Calculated properties

Q: What does hybrid DFT (HSE06) give for orthorhombic AgCd2AlS4 (Pmn2_1, #31)?
A: The volume is 23.5 Å^3/atom.

Task: estimate the r2SCAN+rVV10 result for monoclinic Ag2GeTeS2 (Cc, #9).
Answer: volume 23.9 Å^3/atom

Q: What does r2SCAN+rVV10 give for cubic ZrIn31Sb32 (P-43m, #215)?
A: The volume is 34.8 Å^3/atom.

Q: What does DFT (r2SCAN) give for orthorhombic BaCaZr2O6 (Imm2, #44)?
A: The volume is 14.0 Å^3/atom.

Q: What does hybrid DFT (HSE06) give for orthorhombic Ca2SnO4 (Pbam, #55)?
A: The volume is 13.0 Å^3/atom.
Experimentally, Ca2SnO4 (Pbam) has a volume of 13.02 Å³/atom (diffraction).

Q: What does r2SCAN+rVV10 give for Ga2Te3 (Imm2)?
A: The volume is 31.3 Å^3/atom.

Task: estimate the r2SCAN+rVV10 result for tetragonal TiTaN (P4/nmm, #129).
Answer: volume 12.6 Å^3/atom

Q: What does DFT (r2SCAN) give for Ba4LaAu7F32 (P1)?
A: The volume is 16.9 Å^3/atom.